compound & symmetry & case & functional & remark & result & experimental value \\
\hline
rhombohedral MgY3Sc3Se8 & R-3m, no. 166 & - & DFT-PBEsol & - & DOS within ~0.4 eV of EF 0.305 states/eV per atom & - \\
cubic Sc2IrCo (110) & Fm-3m, no. 225 & film thickness 4.4 Å & PBEsol+SOC & doubtful: it includes the strain energy of another functional's geometry & γ_surf 1.81 J/m² & - \\
hexagonal Ti2Cu3Si (10-10) & P6_3/mmc, no. 194 & film thickness 8.4 Å & DFT-r2SCAN & - & workfunction 3.99 eV & - \\
monoclinic CuHgO2 (010) & C2/m, no. 12 & film thickness 4.5 Å & DFT-r2SCAN & - & electron affinity (EA) 4.89 eV & - \\
trigonal ordered PtSe1.8Te0.2 & P3m1, no. 156 & - & MS-B86bl & - & DOS within ~0.4 eV of EF 0.254 states/eV per atom & - \\
orthorhombic barium metaniobate & Pbam, no. 55 & Ge_O center (site 2 of 3), 1 out of 24 & revPBE0+SOC & - & calculated largest energy gap near the Fermi level 2.435 eV; calculated E_gap (HOMO-LUMO) 2.155 eV & undoped BaNb2O6 (C2221): band gap 3.84 eV (powder, diffuse reflectance) \\
tetragonal Sr2PbSnO & P4/mmm, no. 123 & - & optPBE-vdW & - & GH 26.41 GPa; modulus of elasticity (Hill average) 66.81 GPa; Hill-averaged Poisson ratio 0.265; polycrystalline longitudinal sound velocity 3.609 km s⁻¹; S-wave velocity of the polycrystalline material 2.041 km s⁻¹; θD from the mean sound velocity 225.0 K & - \\
palladous chloride & - & V_Cl^× center in a sheet, 36-atom supercell & DFT-r2SCAN & - & cell spin magnetic moment 1 μ_B; largest local spin magnetic moment μ_spin 0.603 μ_B & - \\
HfNb3O6 & R-3 & Y substituting for Hf, 1 in 4 & MS-B86bl & doubtful: the moment doesn't fit the electron count, so bands are partly filled on this k-mesh & cell spin magnetic moment 0.768 μ_B; largest local spin magnetic moment μ_spin 0.085 μ_B & - \\
VTa2Si2 & P4/mbm & - & DFT-r2SCAN & - & a 6.460 Å; lattice parameter c 3.554 Å; crystal density 10.50 g cm⁻³; average nearest-neighbour interatomic distance 2.475 Å; V–neighbour distance averaged over the 4 closest atoms 2.531 Å & - \\
K2NaFeO3 & Cmme & S substituting for O (next to 1 Fe), 1 in 12 & PBEsol+DMFT & - & largest screened d-shell local moment in the paramagnetic phase 4.653 μ_B; largest instantaneous d-shell magnetic moment 4.685 μ_B & - \\
Ru5Rh & R32 & (10-10) surface, 6.7 Å film & DFT-HSE06 & - & calculated band gap 0.00 eV & - \\
orthorhombic TiHf2NbO8 (100) & Cmmm, no. 65 & film thickness 10.1 Å & optB88-vdW & - & DOS within ~0.2 eV of EF 0.271 states/eV per atom; spin polarization near EF 85.02 %; largest local spin magnetic moment μ_spin 0.804 μ_B & - \\
Ir2In3 & P-3m1 & (0001) surface, 22.0 Å film & DFT-PBEsol & - & DOS within ~0.2 eV of EF 0.559 states/eV per atom & - \\
monoclinic GaAl4P2Sb3 & Cm, no. 8 & Ge_Sb center (next to 2 Al and 2 Ga), 1 out of 9 & DFT-r2SCAN & - & calculated largest energy gap near the Fermi level 1.037 eV; calculated E_gap (HOMO-LUMO) 0.000 eV & - \\
tetragonal tin(II) oxide & - & freestanding sheet, layer count 1 & DFT (LDA) & - & electron affinity (EA) 2.78 eV & SnO (P4/nmm): electron affinity 3.8 eV (printed film about 4 nm thick, UPS) \\
V3CoNi2 & P4/mmm & (110) surface, 3.5 Å film & PET-OMat-S (machine-learned potential) & - & γ_surf 2.66 J/m² & - \\
InAlAsSb & R3m & neutral Sb-on-Al antisite, 28-atom cell, from the pure elements & DFT-PBEsol & - & formation enthalpy 1.92 eV & - \\
cubic MgRhSb (110) & F-43m, no. 216 & film thickness 8.7 Å & DFT-HSE06 & - & DOS within ~0.2 eV of EF 0.420 states/eV per atom & - \\
hexagonal Sc3PtGa2Al3 & P-62m, no. 189 & - & MACE-MPA-0 (machine-learned potential) & - & elastic stiffness coefficient c44 78.70 GPa; Hill-averaged Poisson ratio 0.241; polycrystalline longitudinal sound velocity 5.533 km s⁻¹; S-wave velocity of the polycrystalline material 3.231 km s⁻¹; θD from the mean sound velocity 407.5 K & - \\
tetragonal TiMn2Al & P4/mmm, no. 123 & Ti_Al^× center, vs. pure elements, 32 atoms/cell & r²SCAN+rVV10 & doubtful: it includes the strain energy of another functional's geometry & formation enthalpy 0.87 eV & - \\
rhombohedral Pd3AuSn2Sb6 & R-3, no. 148 & Cd_Pd center, 1 out of 6 & DFT-r2SCAN & - & a 9.417 Å; lattice parameter c 11.48 Å; doped-site bond distance d_avg, averaged over the 6 nearest neighbours 2.917 Å; change in cell volume per atom 2.777 % & - \\
tetragonal Rh2AgGa2 (100) & P4/mbm, no. 127 & film thickness 3.5 Å & optPBE-vdW & - & DOS within ~0.2 eV of EF 0.449 states/eV per atom & - \\
monoclinic La6PtSe5 & C2/m, no. 12 & - & DFT-r2SCAN & - & DOS within ~0.4 eV of EF 0.597 states/eV per atom & - \\